Simulation summary

## Cu2ScPS2 (100) [I4/mmm], 3.7 Å thick
GGA-PBEsol results
theoretical energy gap: 0.00 eV

## IrBr3 (iridium(III) bromide) [C2/m]
HSE06@PBE results
theoretical energy gap: 2.71 eV

## Al2NiTi3ZrHf2 [Pm]
GGA-PBEsol results
theoretical energy gap: 0.00 eV

## In3AlCdMgS8 [R3m]
r2SCAN meta-GGA results
theoretical energy gap: 2.22 eV

## HfTaC2 [P4/mmm], (110) surface, 6.8 Å film
BLYP results
theoretical energy gap: 0.00 eV

## zincblende aluminum phosphide
GGA-PBE results
theoretical energy gap: 1.59 eV
experiment: band gap 2.45 eV (zincblende, 298 K, indirect)

## Nb2S5 [C2]
optB86b-vdW results
theoretical energy gap: 0.60 eV

## GaInN2 (010) [Cm], 8.4 Å thick
HSE06@PBE results
theoretical energy gap: 1.73 eV
experiment: In0.5Ga0.5N (alloy, wurtzite, P63mc): band gap 1.75 eV (film, 295 K, optical absorption)

## Al3InCu2 (110) [Fmm2], 4.3 Å thick
PBEsol+D3(BJ) results
theoretical energy gap: 0.00 eV

## 4H-SnS2 [P63mc]
r2SCAN meta-GGA results
theoretical energy gap: 1.37 eV
experiment: band gap 2.22 eV (4-layer polytype, optical absorption)

## Zn2InGa3Te8 [C2]
GGA-PBEsol results
theoretical energy gap: 0.99 eV

## HgSnSe2 [Cm], nanosheet, 4L
r2SCAN+D3(BJ) results
theoretical energy gap: 0.79 eV